Simulation summary

SrCaNI [R-3m]
functional: PET-OMAD-S+D3(BJ) (machine-learned potential)
remark: without LO-TO splitting
highest Γ-point phonon frequency: 471 cm-1

beta-diarsenic tritelluride [R-3m], (0001) biaxial strain, ε = +1.6%
functional: r2SCAN+rVV10
volume: 28.6 Å³/atom
experimental value: unstrained As2Te3 (C2/m): volume = 28.35 Å³/atom (300 K, diffraction)

MgZr3C [Pm-3m]
functional: HISS+SOC
calculated band-gap energy: 0.00 eV

MoNiGe [Imma]
functional: SOGGA
volume: 12.8 Å³/atom

Hf<sub>3</sub>S<sub>4</sub>Te<sub>2</sub> [C2/m]
functional: rVV10
remark: without LO-TO splitting
highest Γ-point phonon frequency: 312 cm-1

V6RhSi [Pm-3]
functional: DFT-PBEsol
remark: without LO-TO splitting
highest Γ-point phonon frequency: 339 cm-1

MgAg<sub>2</sub>GeSe<sub>4</sub> [I-4]
functional: DFT-r2SCAN
formation enthalpy: -0.55 eV atom⁻¹

SrPbO2 [Pmmn]
functional: HLE17
calculated band-gap energy: 1.58 eV

NbMo [Pm-3m]
functional: PET-OMAD-S (machine-learned potential)
compression modulus: 201 GPa

SbOCl2Br [C2/m]
functional: HSE06+D3(BJ)
calculated lowest direct bandgap: 2.212 eV
polycrystalline shear modulus in the Voigt-Reuss-Hill approximation: 15.94 GPa
Hill-averaged Young's modulus: 39.23 GPa
Poisson's ratio (Hill): 0.230

magnesium zirconium trioxide [R32]
functional: DFT-r2SCAN
minimum optical phonon frequency ω<sub>min</sub> at the Γ point (imaginary modes negative): 198.3 cm-1
lattice thermal conductivity (κ<sub>xx</sub> + κ<sub>yy</sub> + κ<sub>zz</sub>)/3 at 300 K: 9.715 W/mK
300 K lattice thermal conductivity (LTC) transverse to the c axis: 8.858 W/mK
phonon thermal conductivity along the c-axis at 300 K: 11.43 W/mK
Tr(κ<sub>L</sub>)/3 at 300 K with zero isotopic mass variance: 9.820 W/mK

Mg<sub>2</sub>ZnNi [P4/mmm]
functional: DFT (LDA)
density of states N(E) averaged over approximately E<sub>F</sub> ± 0.2 eV: 0.369 states/eV per atom

Y2AlGaO4S2 [I4mm]
functional: BEEF-vdW
volume: 15.4 Å³/atom

AuNCO [Cmcm]
functional: DFT (LDA)
calculated band-gap energy: 1.14 eV

Pb<sub>4</sub>Hg<sub>2</sub>SnTe<sub>7</sub> [R3m]
functional: MACE-MPA-0 (machine-learned potential)
minimum optical phonon frequency ω<sub>min</sub> at the Γ point (imaginary modes negative): -26.15 cm-1

Ti2Co3NiAl6 [I4mm], at 1.5 GPa
functional: DFT-HSE06
density of states N(E) averaged over approximately E<sub>F</sub> ± 0.4 eV: 0.331 states/eV per atom